Simulation summary

Q: What does vdW-DF3-opt2 give for YSi2 in P6/mmm?
A: The volume is 18.9 Å³ per atom.
When YSi2 (P6/mmm) is measured, the volume is 17.71 Å³/atom (diffraction).

Task: estimate the BLYP result for rock-salt EuSe.
Answer: volume 30.6 Å³ per atom
Experiment gives it a volume of 29.66 Å³/atom (diffraction).

Q: What does r2SCAN-L give for B2 TiOs in Pm-3m?
A: The volume is 14.8 Å³ per atom.
In experiments on TiOs (Pm-3m), the volume is 14.61 Å³/atom (diffraction).

Q: What does AM05 give for filled skutterudite Fe4LaSb12?
A: The volume is 21.7 Å³ per atom.

Task: estimate the revTPSS result for Cu2CdSiS4 in Pmn21.
Answer: volume 19.1 Å³ per atom
When it is measured, the volume is 19.24 Å³/atom (diffraction).

Q: What does r2SCANh give for ilmenite FeTiO3 in R-3?
A: The volume is 10.4 Å³ per atom.
In experiments on FeTiO3 (R-3), the volume is 10.53 Å³/atom (diffraction).

Task: estimate the HSE06+D3 result for WOCl4 in I4 (remark: D3 may have made this false).
Answer: volume 23.1 Å³ per atom
Experimentally, it has a volume of 23.94 Å³/atom (diffraction).

Q: What does BEEF-vdW give for Tl2O3 in Ia-3?
A: The volume is 15.9 Å³ per atom.
As measured, it has a volume of 14.62 Å³/atom (diffraction).

Task: estimate the RPBE result for L12 Rh3Ta in Pm-3m.
Answer: volume 15.0 Å³ per atom
As measured, Rh3Ta (Pm-3m) has a volume of 14.38 Å³/atom (diffraction).

Q: What does PBE0 give for OsSb2 in Pnnm?
A: The volume is 21.2 Å³ per atom.
In experiments on OsSb2 (Pnnm), the volume is 20.95 Å³/atom (diffraction).

Q: What does r2SCAN+D3 give for V2CAs MAX phase?
A: The volume is 11.6 Å³ per atom.

Task: estimate the PBEsol result for NiLaC2 in Amm2.
Answer: volume 13.5 Å³ per atom

Task: estimate the r2SCAN result for NbSbO4 in Pna21.
Answer: volume 13.6 Å³ per atom
Experimentally, it has a volume of 13.47 Å³/atom (diffraction).

Task: estimate the LDA result for CeMoO4Cl in Pc.
Answer: volume 14.4 Å³ per atom
In experiments on it, the volume is 15.71 Å³/atom (297 K, diffraction).

Q: What does B3LYP give for α-Mo3Bi2O12?
A: The volume is 15.2 Å³ per atom.
Measurements on it find a volume of 13.99 Å³/atom (diffraction).

Q: What does HSEsol give for L21 SnTiPd2?
A: The volume is 16.0 Å³ per atom.

Task: estimate the RPBE result for ZnSnSb2 in I-42d.
Answer: volume 33.9 Å³ per atom

Task: estimate the optB88-vdW result for wurtzite MgTe in P63mc.
Answer: volume 34.1 Å³ per atom
As measured, MgTe (P63mc) has a volume of 33.00 Å³/atom (diffraction).

Q: What does optB86b-vdW give for Ga3SmK3B12S12I in P6322?
A: The volume is 20.8 Å³ per atom.
When Ga3SmK3B12S12I (P6322) is measured, the volume is 21.05 Å³/atom (293 K, diffraction).

Q: What does BLYP give for orthoferrite FeYO3?
A: The volume is 11.8 Å³ per atom.
Measurements on FeYO3 (Pnma) find a volume of 11.19 Å³/atom (diffraction).

Task: estimate the MACE-MPA-0 (a learned potential that was trained on PBE), at its own relaxed structure and not DFT's result for La5Ge3 in P63/mcm.
Answer: volume 29.9 Å³ per atom

Q: What does r2SCAN0 give for rock-salt RbBr in Fm-3m?
A: The volume is 41.2 Å³ per atom.
Experiment gives it a volume of 40.65 Å³/atom (diffraction).

Task: estimate the revPBE result for rutile SnO2 in P42/mnm.
Answer: volume 12.8 Å³ per atom
When SnO2 (P42/mnm) is measured, the volume is 11.92 Å³/atom (diffraction).

Task: estimate the AM05 result for Zn3In2S6 in P3m1.
Answer: volume 21.3 Å³ per atom
When it is measured, the volume is 22.29 Å³/atom (diffraction).

Task: estimate the r2SCAN+rVV10 result for Nb2Sr2O7 in Cmc21.
Answer: volume 13.7 Å³ per atom
Experimentally, it has a volume of 13.58 Å³/atom (diffraction).

Task: estimate the PBE result for MgIn2S4 in Imma.
Answer: volume 22.8 Å³ per atom
When MgIn2S4 (Fd-3m) is measured, the volume is 21.80 Å³/atom (diffraction).

Q: What does PET-OMat (a learned potential that was trained on PBE), at its own relaxed structure and not DFT's give for C16 Zr2Ni in I4/mcm?
A: The volume is 18.4 Å³ per atom.
Experimentally, it has a volume of 18.32 Å³/atom (diffraction).

Task: estimate the MS2 result for γ-PbCsI3 in Pnma.
Answer: volume 48.2 Å³ per atom
Experiment gives it a volume of 44.51 Å³/atom (295 K, diffraction).

Q: What does revPBE+D3 give for cubic perovskite SrGeO3?
A: The volume is 11.2 Å³ per atom.
Experiment gives SrGeO3 (C2/c) a volume of 15.91 Å³/atom (293 K, diffraction).

Q: What does HSE06 give for In2BaO4 in P21/c?
A: The volume is 14.8 Å³ per atom.
Measurements on it find a volume of 14.68 Å³/atom (diffraction).

Task: estimate the LAK result for trigonal SrGe2.
Answer: volume 26.5 Å³ per atom
Experiment gives SrGe2 (P-3m1) a volume of 25.11 Å³/atom (diffraction).

Q: What does vdW-DF2 give for Heusler GaHfPd2?
A: The volume is 18.0 Å³ per atom.